Calculated properties

K2HAsO4·6H2O in Cc; r²SCAN; single-crystal elastic constant C46: 1.4 GPa
orthorhombic PdS2; GW (G0W0 from HSE06); calculated VBM–CBM gap: 1.12 eV [expt.: band gap = 0.7 eV]
GaAgRb2F6 in Fm-3m; r²SCAN; energy above the convex hull: 0.0 meV/atom; E_coh: 3.94 eV per atom; density: 4.82 g/cm3
NbFeGe in P-62m; r²SCAN; Nb-site V_zz: 2.82 ×10²¹ V/m²; EFG asymmetry parameter η at the Nb site: 0.48; Nb quadrupolar coupling magnitude: 21.8 MHz; maximum niobium nuclear quadrupole resonance (NQR) frequency: 3.56 MHz; Fe-site V_zz: -1.01 ×10²¹ V/m²; EFG asymmetry parameter η at the Fe site: 0.47
SnZr3O4F6 in Fm-3m; r2SCAN + spin-orbit coupling; hole-band spin splitting: 0.00 meV; valence-band spin-splitting constant: 0.00 eV Å; conduction-band spin splitting: 0.00 meV; conduction-band spin-splitting coefficient α: 0.00 eV Å
ordered Ta0.5Nb0.5O2 in C2/m; r²SCAN; band gap pressure coefficient: -6.2 meV/GPa; calculated band gap volume deformation potential: 1.16 eV; calculated direct-gap volume deformation potential a_V: 0.62 eV; B: 186 GPa
Cr2InFeO8 in C2/m; r2SCAN+U shifted to the HSE06 gap; refractive index at 589 nm for light polarized at 24° to a: 1.43; index of refraction along b at a wavelength of 589 nm: 1.20; 589 nm refractive index for polarization 23° off the c-axis: 2.02
WAs2 in Cmc21; r²SCAN; bare plasma frequency ω_pl: 2.13 eV; √⟨v_F²⟩: 4.11 ×10⁵ m/s; interconnect figure of merit ρλ: 50.0 ×10⁻¹⁶ Ω m²; lowest plasma frequency ω_p: 1.74 eV; maximum Drude plasma frequency: 2.30 eV; ρ_0λ along the best axis: 39.1 ×10⁻¹⁶ Ω m²